First-principles data

In experiments on BaFe2O4 (Cmc21), the volume is 15.40 Å³/atom (diffraction). When BaFe2O4 (space group P63) is calculated with DFT-r2SCAN, the average volume per atom is 16 Å^3/atom. We ran DFT-r2SCAN on C4La2NiPt2Sc (space group P4/mmm) and found that its average volume per atom is 17 Å^3/atom. In experiments on B2O3 (P3121), the volume is 9.05 Å³/atom (diffraction). When B2O3 (space group Cc) is calculated with DFT-r2SCAN, the average volume per atom is 7 Å^3/atom. We ran r2SCAN+U on NaY3FeOs3O14 (space group R-3m) and found that its average volume per atom is 12 Å^3/atom. When Al2CO (space group Pbca) (spin-paired calculation) is calculated with r2SCAN+rVV10, the average volume per atom is 12 Å^3/atom. When SrCu2O3 (space group Cmmm) is calculated with DFT-r2SCAN, the average volume per atom is 13 Å^3/atom. When Co3In (space group P4/nmm) is calculated with DFT-r2SCAN, the average volume per atom is 14 Å^3/atom. When YPt4In (space group Cmmm) is calculated with DFT-r2SCAN, the average volume per atom is 19 Å^3/atom. When MoO3Zn (space group C2/c) is calculated with r2SCAN+U, the average volume per atom is 11 Å^3/atom. When MoNO7Se (space group P-1) is calculated with r2SCAN+rVV10, the average volume per atom is 14 Å^3/atom. When AlBiGe (space group Pmm2) is calculated with r2SCAN+rVV10, the average volume per atom is 23 Å^3/atom. We ran DFT-r2SCAN on Y3MgSn2 (space group P-3m1) and found that its average volume per atom is 27 Å^3/atom. When Ge4Rh2Sr (space group P63/mmc) is calculated with DFT-r2SCAN, the average volume per atom is 19 Å^3/atom. When Ra2LaTaO6 (space group R-3) is calculated with DFT-r2SCAN, the average volume per atom is 17 Å^3/atom. When IrSbZn2 (space group P42nm) is calculated with r2SCAN+rVV10, the average volume per atom is 19 Å^3/atom. Experiment gives O2Te (P41212) a volume of 14.66 Å³/atom (diffraction). When O2Te (space group Pnma) is calculated with r2SCAN+D4, the average volume per atom is 14 Å^3/atom. When BPd (space group P21/m) is calculated with DFT-r2SCAN, the average volume per atom is 11 Å^3/atom. We ran r2SCAN+rVV10 on As2Ru3 (space group P21/m) and found that its average volume per atom is 14 Å^3/atom. We ran DFT-r2SCAN on B2Be15C6Si (space group P-4m2) and found that its average volume per atom is 7 Å^3/atom. We ran DFT-r2SCAN on H12Rh2TiY (space group R-3m) and found that its average volume per atom is 7 Å^3/atom. We ran DFT-r2SCAN on SiTe2 (space group I-42d) and found that its average volume per atom is 35 Å^3/atom. When Co2F7La (space group P21) is calculated with r2SCAN+U, the average volume per atom is 13 Å^3/atom. When Cu3O5V (space group P2/c) is calculated with r2SCAN+U, the average volume per atom is 12 Å^3/atom. We ran DFT-r2SCAN on Al5Ca4O10Y (space group P21/c) (spin-paired calculation) and found that its average volume per atom is 13 Å^3/atom.